First-principles data

Calculations on SrSbAsO6 in P312 with SevenNet-l3i5 (machine-learned potential) yield a bulk modulus of 97 GPa.

Calculations on GeRe in P2_13 with HSE06 yield a calculated Eg of 0.00 eV.

Calculations on ordered CsRbTe0.5Se0.5 in C2/c (ordered, space group Imm2) with r2SCAN50 (remark: doubtful: it includes the strain energy of another functional's geometry) yield a ΔE relative to the Imma configuration of 0.013 meV/atom.

With HSE06, we obtain for ordered Ba3Si0.5Ge0.5O in I-42m (uniaxial strain ε = +1.5% along [110]) a calculated Eg of 0.33 eV.

With SCAN+rVV10, we obtain for Zr2N2O in I4/mmm (+3% biaxial strain in the (100) plane, other dimensions held) a strain energy per atom of 33.23 meV/atom and an average in-plane normal stress (+ tensile, − compressive) of 9.765 GPa.

Calculations on C12H12N2Te2 in P-1 (at 6 GPa) with HISS yield an electron effective mass of 0.66 m₀.

Calculations on Au2Nb3V in P1 with LDA yield a density of states within about 0.4 eV of the Fermi energy of 0.748 states/eV per atom.

Calculations on CH3Cl in P2_1/c (at 4 GPa) with HSE06+D3(BJ) yield a volume per atom of 9.5 Å³ per atom.

With HSE06, we obtain for In4AlP4As in R3m (+2% biaxial strain in the (11-20) plane, other dimensions held) a calculated smallest direct gap of 1.006 eV, a strain energy per atom of 10.10 meV/atom and an average in-plane normal stress (+ tensile, − compressive) of 3.117 GPa.

Calculations on Cd2Se4SnZn in P1 with PBEsol yield a hole effective mass mh* harmonically averaged over directions of 0.673 m₀.

With PET-OMat-S (machine-learned potential), we obtain for AsCoO6Sr2 in I4/m (remark: not the ground state; without LO-TO splitting) an ω_max(Γ) of 655 cm⁻¹.

Measurements on unstrained ZnS (10-layer polytype, P63mc) find a volume of 19.76 Å³/atom (diffraction). With PBEsol, we obtain for ZnS in P63mc (-1.2% uniaxial strain along [11-20]) a volume per atom of 19.1 Å³ per atom.

With MACE-MPA-0 (machine-learned potential), we obtain for CoNi9Pd2 in P4/mmm a lowest zone-center optical phonon frequency (negative if imaginary) of 99.95 cm⁻¹.

With evGW0@r2SCAN, we obtain for a 2D form of anhydrous magnesium chloride (remark: doubtful) a calculated smallest direct gap of 10.30 eV.

With HSEsol, we obtain for MoF3 in Pm-3m a calculated Eg of 2.55 eV.

Calculations on dimolybdenum trioxide in R-3c (uniaxial strain ε = +1% along [11-20]) with PET-MAD-S 1.6 (machine-learned potential) yield a strain energy per atom of 0.816 meV/atom and a σ_uniaxial (tensile > 0) of 2.452 GPa.

With HSE06, we obtain for Al3CuNiPdZr3 in P-6 (+0.75% biaxial strain parallel to (11-20)) a volume per atom of 16.8 Å³ per atom.

Calculations on ordered ZrS0.2Se1.8 in P3m1 (at 4.5 GPa) with HSE06+D3 yield an a of 3.680 Å, a unit-cell parameter c of 29.06 Å, a crystal density of 5.840 g/cm3, a mean NN distance of 2.636 Å, a shortest Se–neighbor distance in the first coordination shell of 2.650 Å and a distance from selenium to the furthest atom in its first coordination sphere of 2.664 Å.

Calculations on PtS6Ti2 in C2/m (at 6 GPa) with HSE06+D3(BJ) yield a calculated Eg of 0.33 eV.

With PET-MAD-S 1.6 (machine-learned potential), we obtain for Al2B2P3Sb in R3m a formation enthalpy of -0.24 eV per atom.

Calculations on La2NiSb in Pnma with r2SCAN yield a density of states within about 0.4 eV of the Fermi energy of 0.735 states/eV per atom, a Hill shear modulus of 27.58 GPa, a VRH Young's modulus of 71.12 GPa, a Poisson's ratio (Voigt–Reuss–Hill average) of 0.289, a speed of sound (longitudinal, polycrystalline) of 3.692 km s⁻¹ and a polycrystalline transverse sound velocity of 2.010 km s⁻¹.

Calculations on Ag4Co3Cu5 in P3m1 with PBEsol+DMFT yield a calculated Eg of 0.00 eV.

Calculations on NbCu2CoAl2 in Pmma (-2% uniaxial strain along [010]) with r2SCAN+rVV10 yield a calculated Eg of 0.00 eV.

Calculations on C8Hf4MoSi3 in P3m1 with PET-OMat-S (machine-learned potential) yield a bulk modulus of 163 GPa.

With vdW-DF, we obtain for YCrO3 in Pnma (+1.6% uniaxial strain along [100]) (remark: not the ground state) a magnetic moment of 0.60 Bohr magnetons per atom.

With WC, we obtain for GaAl2P3 in P3m1 a hole effective mass mh* harmonically averaged over directions of 0.285 m₀.

With PET-OMat-S (machine-learned potential), we obtain for H6KMnNa in P4/nmm an ω_max(Γ) of the simulation cell of 1756 cm⁻¹ and a ΔE relative to the F-43m configuration of -10.23 meV/atom.

With HSE06, we obtain for Co3NiPd2Pt2 in I-4m2 (remark: doubtful: the cells may differ in a second way, such as a distortion that only some of them made, so their differences needn't come from the stated change) a density of states within about 0.2 eV of the Fermi energy of 0.387 states/eV per atom.

Experiment gives MgTe (P63mc) a volume of 33.00 Å³/atom (diffraction). Calculations on wurtzite magnesium telluride with PET-OMat-S (machine-learned potential) yield a volume per atom of 34.5 Å³ per atom.

Calculations on Hf6PtSn in P-3 (+4.5% biaxial strain in the (0001) plane) with r2SCAN yield a volume per atom of 21.5 Å³ per atom.

Calculations on CsSnTe2 in I4/mcm with r2SCAN yield a formation enthalpy of -0.68 eV per atom.

With EAM (force field), we obtain for W2Co3Al3 in P4mm (remark: doubtful: it relaxed to a cell whose proportions differ from the given one's by over 8%) a bulk modulus of 139 GPa.